Task: estimate the the study of a defect (r²SCAN, against HSE06's band edges) result for Ni_i in sphalerite zinc selenide.
Answer: defect's formation energy in mid-gap, under the growth that favours it 1.97 eV and interstitial's formation energy in mid-gap, from its element 1.97 eV

Task: estimate the r²SCAN+rVV10 result for Sc6IrO12 [R-3, No. 148].
Answer: density 5.10 g/cm³, energy above competing phases 0 meV/atom and cohesive energy 6.78 eV/atom

Task: estimate the HSE06 result for Sr2La2O5 [Cc].
Answer: volume 15.7 Å³ per atom

Q: What does r2SCAN give for HgThN [P4/nmm, No. 129]?
A: The formation energy is -1.31 eV per atom.

Q: What does r2SCAN give for HfZr4N4 [C2/m]?
A: The density is 8.29 g/cm³, the energy above competing phases is 27 meV/atom, the cohesive energy is 7.11 eV/atom and the states at Fermi level is 0.40 per eV per atom.

When BaTiO3 (P63/mmc) is measured, the volume is 13.21 Å³/atom (296 K, diffraction).
Task: estimate the r²SCAN+rVV10 result for hexagonal barium titanate [P63/mmc, No. 194].
Answer: volume 13.1 Å³ per atom

Q: What does r2SCAN give for La3Pt4Zn4 [Immm, No. 71]?
A: The energy of the cheapest swap of two unlike atoms is 1.07 eV.

Q: What does r2SCAN give for YFe4Al8 [I4/mmm, No. 139]?
A: The elongation of the equilibrium shape is 1.04, the flatness of the equilibrium shape is 1, the share of the equilibrium shape on its main form of face is 31 %, the mean surface energy of the equilibrium shape is 1.81 J/m², the formation energy of a 5 nm particle is -0.173 eV per atom and the sphericity of the equilibrium shape is 0.96.

Task: estimate the r2SCAN result for the (110) face of SrCdGa3 [I-4m2, No. 119].
Answer: surface energy 0.86 J/m²

Q: What does the study of adsorption in HSE06+D4 (starting from r²SCAN+rVV10's structures) give for the (110) face of Sr2SnS4 [Ama2, No. 40]?
A: The adsorption energy of H by HSE06+D4 is 0.78 eV.

Q: What does r2SCAN give for CuAl8Si7O28 [P1, No. 1]?
A: The volume is 10.7 Å³ per atom.

Q: What does r²SCANh give for PbHg8Zn7O16 [C2/m, No. 12] (spin polarization neglected)?
A: The calculated band gap is 1.69 eV.

Task: estimate the r2SCAN result for the (0001) surface of Zr5CuSn3 [P63/mcm].
Answer: surface energy 1.59 J/m²

Task: estimate the r2SCAN result for ZrTa2Al4 [I4/mmm, No. 139].
Answer: root-mean-square Fermi velocity 3.96 10⁵ m/s, plasma frequency along a 2.15 eV, plasma frequency along b 2.15 eV and plasma frequency along c 2.41 eV

Q: What does r2SCAN give for Heusler Ru2TiGa [Fm-3m]?
A: The net magnetic moment is 0.00 μB per atom.

Task: estimate the RPBE result for the (100) surface of HfPd4Au4 [I4/mmm].
Answer: surface energy 0.98 J/m²

Q: What does a search for surface states (r²SCAN+rVV10) give for Zn2Sn2AsP3 [C2] (remark: may differ on a face or cut of like energy)?
A: The calculated reach of empty surface states into the gap is 0.35 eV, the calculated reach of filled surface states into the gap is 0.00 eV and the calculated part of the gap that surface states fill is 0.35 eV.

Task: estimate the r2SCAN result for Pd23HgSb12Te12 [R3, No. 146].
Answer: bulk modulus 104 GPa

Task: estimate the r2SCAN result for the (111) face of PdZr15O32 [P1, No. 1].
Answer: surface energy 1.36 J/m²

Task: estimate the r2SCAN result for the (120) surface of Pd2B [Pnnm].
Answer: surface energy 1.59 J/m²

Task: estimate the learned potential, on a structure that it relaxed and DFT didn't result for the (110) surface of Heusler Co2TiSn [Fm-3m] (slab: large).
Answer: adsorption energy of H by a learned potential, on a structure that it relaxed and DFT didn't -0.90 eV, adsorption energy of N by a learned potential, on a structure that it relaxed and DFT didn't -1.63 eV and adsorption energy of H less that of N by a learned potential, on a structure that it relaxed and DFT didn't 0.73 eV

Q: What does r2SCAN give for Mg3Nb2O8 [C2/c, No. 15]?
A: The shear modulus is 78 GPa and the Young's modulus is 196 GPa.

Task: estimate the HSE06 result for CuMgInTe3 [I-42d, No. 122].
Answer: calculated least direct gap 1.50 eV and calculated band gap with spin-orbit coupling 1.26 eV

Task: estimate the HSE06 with spin-orbit coupling where it matters, averaged at 300 K, over all directions result for SrZn2P2 [P-3m1, No. 164].
Answer: mean hole mass in HSE06 0.42 mₑ